Simulation summary

At the hybrid DFT (HSE06) level, In3GaAs4 [P3m1] shows a calculated widest gap near the Fermi level of 0.324 eV and a calculated gap between filled and empty levels of 0.324 eV. In the lab, In0.75Ga0.25As (alloy, F-43m) shows a band gap of 0.57 eV (12 K, band-to-band photoluminescence peak).